Formula, Space group, System, Method, Remark, ω_max(Γ) [cm-1], experiment
InGaAlN3, P3m1, -, LDA, without LO-TO splitting, 772, -
Sr2RuSnO6, I4/m, -, MACE-MPA-0 (machine-learned potential), without LO-TO splitting, 681, -
alpha-quartz SiO2, P3221, -1% biaxial strain in the (0001) plane, non-SCC DFTB (tight binding), without LO-TO splitting, 1174, "unstrained SiO2 (P3221): highest zone-centre phonon = 1157 cm⁻¹ (1.5 K, infrared reflectivity fit)"
NbWAl10, P312, -, MACE-MPA-0 (machine-learned potential), without LO-TO splitting, 346, -
GaAlBN3, C2221, -, MACE-MPA-0 (machine-learned potential), without LO-TO splitting, 859, -
In2AsSb, P-4m2, -, PBEsol, without LO-TO splitting, 199, -
SrTaNb2O6, Amm2, -, SevenNet-l3i5 (machine-learned potential), without LO-TO splitting, 633, -
Al2MoO6, P42/mnm, -, PBE, without LO-TO splitting, 829, -
AuAl, Fd-3m, at the lattice parameters of LiAl, MACE-MPA-0 (machine-learned potential), without LO-TO splitting, 282, -
C15 ZrZn2, -, at 5 gigapascals, MACE-MPA-0 (machine-learned potential), without LO-TO splitting, 237, -
WMoN2, P63/mmc, -, r²SCAN, without LO-TO splitting, 566, -
gallium monotelluride, -, nanosheet, CHGNet 0.3.0+D3(BJ) (machine-learned potential), without LO-TO splitting, 193, -